Calculated properties

tetragonal zircon BiVO4 by r²SCAN => length of lattice vector a 7.309 Å, unit-cell edge length c 6.454 Å, crystal density 6.240 g/cc, avg. NN distance rNN 1.829 Å, minimum first-shell coordination distance d_min of Bi 2.386 Å, maximum first-shell Bi–neighbour separation r_max 2.512 Å [measured: a = 7.303, c = 6.458 Å (dreyerite, zircon type), density 6.25 g/cm³ (dreyerite, X-ray)]
Cd4ZnS3Se2 in Imm2, no. 44 by r²SCAN => length of lattice vector a 4.135 Å, unit-cell parameter b 20.95 Å, unit-cell edge length c 5.852 Å, crystal density 5.039 g/cc, avg. NN distance rNN 2.489 Å
ScZrS in P4/nmm by r²SCAN => length of lattice vector a 3.629 Å, crystal density 4.596 g/cc, avg. NN distance rNN 2.576 Å
InAl3N3As in R3m, no. 160 by r²SCAN => length of lattice vector a 3.384 Å, unit-cell edge length c 34.58 Å, crystal density 4.541 g/cc, avg. NN distance rNN 1.999 Å, minimum first-shell coordination distance d_min of Al 1.845 Å, maximum first-shell Al–neighbour separation r_max 2.024 Å
RuAl2 intermetallic in Fddd, no. 70, +1% biaxial strain in the (100) plane by r²SCAN => length of lattice vector a 4.683 Å, unit-cell parameter b 8.059 Å, unit-cell edge length c 8.871 Å, crystal density 6.151 g/cc, avg. NN distance rNN 2.588 Å, minimum first-shell coordination distance d_min of Al 2.588 Å [measured: RuAl2 (orthorhombic TiSi2 type, Fddd): a = 8.011, b = 4.716, c = 8.788 Å (ceramic, powder XRD, on the paper's own axes); unstrained RuAl2 (Fddd): density 6.206 g/cm³ (X-ray)]
NiSn4 intermetallic in I4/mmm, no. 139, +1.2% biaxial strain in the (001) plane by r²SCAN => length of lattice vector a 4.438 Å, unit-cell edge length c 12.23 Å, crystal density 7.355 g/cc, avg. NN distance rNN 2.714 Å, minimum first-shell coordination distance d_min of Sn 2.714 Å, maximum first-shell Sn–neighbour separation r_max 3.138 Å
B2 BaTe, at 3 GPa by r²SCAN => length of lattice vector a 4.138 Å, crystal density 6.210 g/cc, avg. NN distance rNN 3.583 Å, minimum first-shell coordination distance d_min of Te 3.583 Å, maximum first-shell Te–neighbour separation r_max 3.583 Å, (V − V0)/V0 -7.172 % [measured: BaTe (Fm-3m) at ambient pressure: density 5.13 g/cm³ (298 K)]
ε-Ti2N in P42/mnm by r²SCAN => length of lattice vector a 4.935 Å, unit-cell edge length c 3.023 Å, crystal density 4.950 g/cc, avg. NN distance rNN 2.071 Å, avg. distance from Ti to its 3 NNs 2.072 Å [measured: a = 4.943, c = 3.036 Å (anti-rutile type, 298 K), density 4.91 g/cm³ (X-ray density)]
Ag2Zn intermetallic in I4/mmm, no. 139, -1.2% biaxial strain in the (100) plane by r²SCAN => length of lattice vector a 2.893 Å, unit-cell edge length c 11.50 Å, crystal density 9.706 g/cc, avg. NN distance rNN 2.721 Å, minimum first-shell coordination distance d_min of Zn 2.721 Å, maximum first-shell Zn–neighbour separation r_max 2.893 Å
strontium gold copper germanide (SrAuCuGe2) in I-4m2, no. 119 by r²SCAN => length of lattice vector a 4.376 Å, unit-cell edge length c 10.43 Å, crystal density 8.208 g/cc, avg. NN distance rNN 2.710 Å
Ag2Cu3Al2 intermetallic in C2/m, no. 12 by r²SCAN => length of lattice vector a 9.245 Å, unit-cell parameter b 2.965 Å, unit-cell edge length c 7.141 Å, crystal density 7.823 g/cc, avg. NN distance rNN 2.546 Å, conventional unit cell angle β 93.29 deg
CuIn2AsSe2 in I-4m2, no. 119 by r²SCAN => length of lattice vector a 4.211 Å, unit-cell edge length c 17.52 Å, crystal density 5.623 g/cc, avg. NN distance rNN 2.530 Å